Calculated properties

[r2SCAN] Ga4P3As [R3m]: mean atomic volume = 20.9 Å^3/atom
[rev-vdW-DF2] TiPt2S3Se3 [P3m1], +0.8% equibiaxial strain in (0001): mean atomic volume = 20.4 Å^3/atom
[optPBE-vdW] Hf3PN [Cmcm]: mean atomic volume = 15.6 Å^3/atom
[PET-OMat-S (machine-learned potential)] CsIn4I5 [R-3m]: mean atomic volume = 46.7 Å^3/atom
[PBEsol] CaEuFe4Si4 [Cmmm], -2% equibiaxial strain in (010): mean atomic volume = 14.7 Å^3/atom
[HSE12s] Ni3AgSn3 [Cm]: mean atomic volume = 17.1 Å^3/atom
[PBEsol] W5Ta [P4/mmm]: mean atomic volume = 16.0 Å^3/atom
[r2SCAN] Pt3Mn4 [R3], under an applied pressure of 10 GPa (remark: not the ground state; doubtful): mean atomic volume = 14.3 Å^3/atom
[r2SCAN] Co2NiAl3 [P4/mmm]: mean atomic volume = 11.4 Å^3/atom
[r2SCAN] HfTiRh6In4 [Amm2], -1% equibiaxial strain in (001): mean atomic volume = 16.2 Å^3/atom
[r2SCAN] YNi5Al2 [I4/mmm]: mean atomic volume = 12.9 Å^3/atom
[PET-OMAD-S (machine-learned potential)] simple cubic arsenic: mean atomic volume = 19.6 Å^3/atom; vs experiment: As (R-3m): volume 21.52 Å³/atom (299 K, diffraction)
[PET-OMAD-S (machine-learned potential)] spinel ZnGa2O4 [Fd-3m], +0.5% biaxial strain in the (001) plane: mean atomic volume = 10.4 Å^3/atom
[r2SCAN] Ta10FeCo [I4/mmm]: mean atomic volume = 16.9 Å^3/atom
[PBEsol] CdHg3Ge2Si2P8 [C2]: mean atomic volume = 21.9 Å^3/atom
[PBEsol] BiIn2FeO6 [R3] (remark: not the ground state): mean atomic volume = 12.9 Å^3/atom
[rev-vdW-DF2] Te2Se [P63mc]: mean atomic volume = 30.0 Å^3/atom
[r2SCAN] Rb3K2CuAsP [R-3m], ordered, space group R-3m, 100% unlike pairs: mean atomic volume = 31.8 Å^3/atom
[WC] HfZr2GeS8 [C222]: mean atomic volume = 23.4 Å^3/atom
[PBEsol] WV4 [I4/m], +1% equibiaxial strain in (001): mean atomic volume = 13.7 Å^3/atom
[r2SCAN] β-mercury(II) sulfide [F-43m], +1.5% equibiaxial strain in (001): mean atomic volume = 26.3 Å^3/atom; vs experiment: unstrained HgS (F-43m): volume 25.05 Å³/atom (diffraction)
[PBEsol] Ta2TiGe [Cmcm]: mean atomic volume = 16.3 Å^3/atom
[PBEsol] Cu2AuIn4 [C2/m]: mean atomic volume = 20.2 Å^3/atom
[vdW-DF] zinc germanium diarsenide [P-4m2]: mean atomic volume = 25.6 Å^3/atom; vs experiment: ZnGeAs2 (I-42d): volume 22.40 Å³/atom (diffraction)